First-principles data

Rh$_{3}$Ni$_{2}$B$_{4}$ (space group P6$_{3}$/mmc)
functional: PBE
formation energy: -0.28 eV/atom

NbCu (space group P$\bar{6}$m2)
functional: PBEsol
formation energy: 0.23 eV/atom

CdZn2SSe2 (space group P3m1)
functional: PET-OMat-S (machine-learned potential)
formation energy: -0.69 eV/atom

ZrSi$_{2}$Ge$_{3}$ (space group I$\bar{4}$m2)
functional: PBE
remark: doubtful: it includes the strain energy of another functional's geometry
formation energy: 0.25 eV/atom

Si$_{3}$C$_{2}$Ge (space group Cmc2$_{1}$)
functional: PET-MAD-S 1.6 (machine-learned potential)
formation energy: 0.12 eV/atom

SiGe$_{15}$ (space group P3m1)
functional: r2SCAN
formation energy: 0.02 eV/atom

RuNiGeSi (space group P21/m)
functional: PBE
formation energy: -0.40 eV/atom

cubic magnesium silicide
functional: r2SCAN
formation energy: -0.21 eV/atom
measured: formation enthalpy -67 kJ/mol

MoRhNi2 (space group P3m1)
functional: SevenNet-0 (machine-learned potential)
formation energy: 0.04 eV/atom

GeBiSbSe$_{4}$ (space group R3m)
functional: LDA
formation energy: -0.32 eV/atom

Al$_{2}$CS (space group P3m1)
functional: PET-OMat-S (machine-learned potential)
formation energy: -0.47 eV/atom

SnCdZn2O4 (space group P3m1)
functional: PBE
formation energy: -1.13 eV/atom